Simulation summary

Task: estimate the r²SCAN result for cubic PbBi2ThSi3O12 (P213).
Answer: formation energy per atom -2.59 eV per atom

Task: estimate the r2SCAN+rVV10 result for the (010) surface of LuTe3 (Cmcm).
Answer: surface energy per unit area 0.19 J/m²

Task: estimate the r2SCAN+rVV10 result for layered α-lithium aluminate.
Answer: average volume per atom 7.9 Å^3/atom
In the lab, LiAlO2 (P41212) shows a volume of 10.52 Å³/atom (diffraction).

Task: estimate the r2SCAN, from the optical spectrum result for Sc4SbSeBr4 (P2/c).
Answer: plasma frequency of the conduction electrons 1.85 eV

Task: estimate the r²SCAN result for tetragonal Zn3Al2Ge3P8 (P-4).
Answer: elastic shear modulus 54 GPa and Young modulus 134 GPa

Q: What does phonons alone in r2SCAN, at 300 K give for tetragonal NdPt3B (P4mm)?
A: The electron MFP at 300 K from r²SCAN is 36.8 nm.

Task: estimate the r²SCAN result for monoclinic Pb2Bi2O7 (Cc).
Answer: K0 86 GPa

Task: estimate the HSE result for orthorhombic EuTa2O6 (Pnma).
Answer: theoretical energy gap 0.92 eV

Task: estimate the r²SCAN result for Mg4BeSi10O25 (Ccc2).
Answer: ε∞ 2.26, lowest zone-center optical phonon frequency -5 1/cm and highest phonon frequency at Γ with the non-analytical term correction 1276 1/cm

Task: estimate the r2SCAN with the gap of HSE06, with independent particles result for monoclinic Sc2Ti3O9 (Cc).
Answer: imaginary part of the film's refractive index at 365 nm 0.00 and n_film(365 nm) 2.46

Task: estimate the r2SCAN+D4 result for hexagonal AsP (P63mc) (orbitals: As P).
Answer: E_exfol 15.2 meV Å⁻², As s-orbital character of the VBM in the freestanding monolayer 0.00 %, As p-projected share of the highest occupied states of the isolated monolayer 43 %, P s-orbital character of the VBM in the freestanding monolayer 0.00 %, P p-projected share of the highest occupied states of the isolated monolayer 54 % and proportion of arsenic s states at the bottom of the conduction band of a free-standing single layer 6 %

Task: estimate the r2SCAN+rVV10 result for monoclinic Mg4Ru3OsB16 (Pm).
Answer: average volume per atom 9.3 Å^3/atom

Q: What does r2SCAN+U give for orthorhombic BaVO3 (C2221)?
A: The average volume per atom is 13.2 Å^3/atom.

Q: What does r²SCAN give for orthorhombic BeScAlTiO6 (P212121)?
A: The crystallographic density Dx is 3.86 g/cm^3, the energy relative to the most stable decomposition products is 7 meV/atom and the cohesive energy of the solid is 6.70 eV per atom.

Q: What does GGA-PBEsol give for tetragonal KPd2Te2 (I4/mmm)?
A: The crystallographic density Dx is 6.75 g/cm^3, the energy relative to the most stable decomposition products is 84 meV/atom and the N(EF) is 0.55 per eV per atom.

Task: estimate the r2SCAN+rVV10 result for tetragonal CsRb2BaBi4O12 (P4/mmm).
Answer: elastic shear modulus 83 GPa and Young modulus 203 GPa

Q: What does r2SCAN+D4 give for a (100)-oriented monoclinic TiNbTe4 surface (P2/c)?
A: The vacuum work function is 4.86 eV.

Q: What does r2SCAN's bands fitted to HSE06's (with spin-orbit coupling) give for Ag2PdO3 (P63cm)?
A: The HSE06 band gap of the underlying bands, including spin–orbit coupling is 1.39 eV.

Q: What does r2SCAN+U give for triclinic SnV3O8 (P1)?
A: The site magnetic moment (max.) is 0.85 Bohr magnetons, the μ0M is 0.28 T and the energy gain of the FM state over the most stable alternative spin configuration is 5 meV per magnetic atom.

Q: What does r²SCAN give for tetragonal LiNbGa2 (P4/mmm)?
A: The phonon-limited resistivity at 300 K along the most conductive direction (r2SCAN) is 8.60 micro-ohm cm, the ρ_max/ρ_min over crystal directions in r2SCAN is 1.35, the Ziman resistivity ρe-ph at T = 77 K (r²SCAN) is 1.22 micro-ohm cm, the phonon-limited temperature coefficient of resistivity α (r2SCAN, 300 K) is 0.385 % per K, the Drude relaxation time at 300 K (r2SCAN) is 23.2 fs and the intraband plasma energy at the r2SCAN level is 4.51 eV.

Task: estimate the r²SCAN result for cubic TiRu2Te (Fm-3m).
Answer: net spin moment 0.46 μB/atom

Task: estimate the r²SCAN result for Ge9Si (I-4).
Answer: elastic shear modulus 57 GPa and Young modulus 136 GPa

Task: estimate the HSE result for (NO)(CO2)(BF4) (P-1).
Answer: theoretical smallest valence-to-conduction band separation at the same k-point 4.06 eV

Task: estimate the r²SCAN result for the (100) surface of PbMoO4 (I41/amd).
Answer: surface energy per unit area 0.23 J/m²